DFT results

| Formula | Symmetry | System | measured | Method | Remark | Result |
|---|---|---|---|---|---|---|
| CuCoP2O7 | C2 | at 16 GPa | - | DFT-HSE06 | - | maximum atom-resolved spin moment 2.708 Bohr magnetons |
| orthorhombic Bi1 Ga2 Mn1 O8 | No. 65 | - | - | DFT-HSE06 | - | maximum atom-resolved spin moment 2.677 Bohr magnetons |
| C10H8Cl2CuI2N2 | P-1 | +0.5% uniaxial strain along [100] | - | HSEsol | - | maximum atom-resolved spin moment 0.659 Bohr magnetons |
| C30H16N9 | P-1 | at 1 GPa | - | rVV10 | - | maximum atom-resolved spin moment 0.039 Bohr magnetons |
| trigonal Br6 K1 V2 | No. 162 | spins alternating (11-20) planes | - | DFT-PBEsol | - | maximum atom-resolved spin moment 2.145 Bohr magnetons; total energy referenced to the ferromagnetically initialised calculation 20.64 meV per V atom |
| orthorhombic Hf2 O5 Ti1 | No. 36 | - | - | PBEsol+U | - | maximum atom-resolved spin moment 1.663 Bohr magnetons |
| tetragonal Nd1 Pd2 Sn2 | No. 139 | -1% uniaxial strain along [100] | - | PBEsol+SOC | - | maximum atom-resolved spin moment 3.130 Bohr magnetons; maximum magnitude of the site-projected orbital moment 2.743 Bohr magnetons |
| orthorhombic Co1 F2 Mn1 O2 | No. 65 | on the lattice of CrMnO2F2 | - | DFT-HSE06 | - | maximum atom-resolved spin moment 3.522 Bohr magnetons |
| C14H24N2NiO15P4 | C2/c | at 1 GPa | - | DFT-HSE06 | - | maximum atom-resolved spin moment 1.743 Bohr magnetons |
| Cu2As2O7 | C2/m | +0.8% uniaxial strain along [001] | - | DFT-r2SCAN | - | maximum atom-resolved spin moment 0.705 Bohr magnetons; ΔE vs. the undeformed cell 0.133 meV/atom; uniaxial stress σ (positive in tension) 0.590 GPa |
| Cs3FeO4 | I4/mmm | - | - | DFT-HSE06 | - | maximum atom-resolved spin moment 3.191 Bohr magnetons |
| rhombohedral Ag1 I1 Ni2 O6 | No. 146 | -1% biaxial strain in the (0001) plane | - | GAM | not the ground state | maximum atom-resolved spin moment 1.319 Bohr magnetons |
| monoclinic Ba3 Ir1 O6 | No. 12 | -2.4% biaxial strain in the (010) plane | - | vdW-DF-cx | - | maximum atom-resolved spin moment 1.428 Bohr magnetons |
| monoclinic Cu1 O8 V3 | No. 12 | - | - | DFT-r2SCAN | doubtful | maximum atom-resolved spin moment 0.745 Bohr magnetons; electronic DOS in a window of about ±0.4 eV centered on the Fermi energy 0.271 states/eV per atom; degree of spin polarisation around E_F 25.72 % |
| rhombohedral As3 H4 Mn1 N1 S6 | No. 146 | - | - | DFT-HSE06 | - | maximum atom-resolved spin moment 4.553 Bohr magnetons |
| orthorhombic Ba2 Co1 Cu1 N2 | No. 47 | - | - | DFT-HSE06 | - | maximum atom-resolved spin moment 1.759 Bohr magnetons |
| trigonal O2 Pu2 S1 | No. 164 | - | - | HSE12s | - | maximum atom-resolved spin moment 4.340 Bohr magnetons |
| orthorhombic Lu1 O1 P1 V1 | No. 51 | +1% biaxial strain in the (100) plane | - | DFT-PBEsol | - | maximum atom-resolved spin moment 1.651 Bohr magnetons; ΔE vs. the undeformed cell 2.413 meV/atom; average in-plane stress (tensile positive) 2.312 GPa |
| CoSb2O6 | P-31m | - | CoSb2O6 (P42/mnm): ordered moment = 3.3 μB (for Co, give or take 0.2, extrapolated to 0 K, by neutron diffraction) | LDA (VWN) | - | maximum atom-resolved spin moment 2.597 Bohr magnetons |
| Sr2LuFeO6 | Fm-3m | - | - | LAK | - | maximum atom-resolved spin moment 2.752 Bohr magnetons |
| cubic Fe6 Ge1 O8 | No. 225 | at 6 GPa | - | HSEsol | - | maximum atom-resolved spin moment 2.017 Bohr magnetons |
| rhombohedral Mg1 Nd1 O1 P1 | No. 166 | +0.8% biaxial strain in the (11-20) plane | - | DFT-PBEsol | - | maximum atom-resolved spin moment 2.848 Bohr magnetons; ΔE vs. the undeformed cell 0.934 meV/atom; average in-plane stress (tensile positive) 1.136 GPa |
| rhombohedral Cd1 Cr2 O6 V1 | No. 146 | - | - | r2SCAN+rVV10 | - | maximum atom-resolved spin moment 2.602 Bohr magnetons |
| trigonal Ca2 I6 Mn1 | No. 162 | - | - | rev-vdW-DF2+SOC | - | maximum atom-resolved spin moment 4.341 Bohr magnetons; maximum magnitude of the site-projected orbital moment 0.027 Bohr magnetons |